PBEsol predicts that Co6BSnPb [P4/nmm] has a volume of 11.8 Å³/atom. PBEsol gives HfCo4Ge6 [I-42m] (+1% uniaxial strain along [110]) a volume of 14.5 Å³/atom. MACE-MPA-0 (machine-learned potential) predicts that GaNi₂Fe [P4/mmm] has a volume of 12.1 Å³/atom. PBEsol predicts that Mo₂ZrSi₃C₆ [P3m1] has a volume of 11.9 Å³/atom. PET-OMat-S (machine-learned potential) gives Mg₃Be₂Se₂Te₃ [R3m] (+1% (0001) biaxial strain) a volume of 27.2 Å³/atom. MEAM (force field) predicts that L12 Pt₃Fe [Pm3̄m] (P = 5 GPa) (remark: not the ground state) has a volume of 13.9 Å³/atom. Experiment gives Pt3Fe (Pm-3m) at ambient pressure a volume of 14.42 Å³/atom (diffraction). r²SCAN gives Ir₂Ta [Fd3̄m] a volume of 15.8 Å³/atom. PET-OMat-S (machine-learned potential) gives CrCo2 [Cmcm] (-2% biaxial strain in the (001) plane) a volume of 10.3 Å³/atom. r²SCAN+rVV10 gives Co₃V [P6₃/mmc] (-1% (101̄0) biaxial strain) a volume of 10.3 Å³/atom. In the lab, unstrained Co3V (P6/mmm) shows a volume of 11.21 Å³/atom (diffraction). r²SCAN gives CoSrF₆ [R3̄m] a volume of 12.6 Å³/atom. r²SCAN gives Hg₄Cd₂S₃Se₃ [Cm] a volume of 27.6 Å³/atom. PBEsol predicts that BiNa₂Cs [R3̄m] has a volume of 39.1 Å³/atom. r²SCAN gives SnInCuS₄ thiospinel [Imma] a volume of 20.8 Å³/atom. AM05 predicts that Hf2BiAs [R-3m] has a volume of 22.3 Å³/atom. SevenNet-l3i5+D3(BJ) (machine-learned potential) gives C₆H₁₆O₄P₂ [P1̄] (P = 8 GPa) a volume of 6.4 Å³/atom. When C6H16O4P2 (P-1) at ambient pressure is measured, the volume is 9.21 Å³/atom (294 K, diffraction). r²SCAN+D3(BJ)-ATM predicts that H₈NC₃Cl [P2₁/c] has a volume of 9.2 Å³/atom. Experimentally, it has a volume of 9.42 Å³/atom (296 K, diffraction). MACE-MPA-0 (machine-learned potential) gives Cd₃MgS₃Se [Pmmm] a volume of 20.9 Å³/atom. optB88-vdW predicts that B1 tantalum carbide has a volume of 11.3 Å³/atom. Experimentally, TaC (Fm-3m) has a volume of 11.04 Å³/atom (diffraction). r²SCAN gives PbCdP₂ [P4̄m2] a volume of 27.1 Å³/atom. AM05 gives PbPdMgLi [F4̄3m] a volume of 17.8 Å³/atom. PBEsol predicts that Pd₂Rh₂SbAs [P4mm] (uniaxial strain ε = +2% along [110]) has a volume of 16.3 Å³/atom. r²SCAN gives VTa₃C₄ [Pm3̄m] (uniaxial strain ε = -0.8% along [001]) a volume of 10.7 Å³/atom. PBEsol predicts that PdSn3 [Pmmn] (+0.5% biaxial strain in the (001) plane) has a volume of 22.9 Å³/atom. As measured, unstrained PdSn3 (Cmce) has a volume of 22.60 Å³/atom (diffraction). PBEsol gives Mo₃CrV₈ [C2/m] a volume of 13.4 Å³/atom.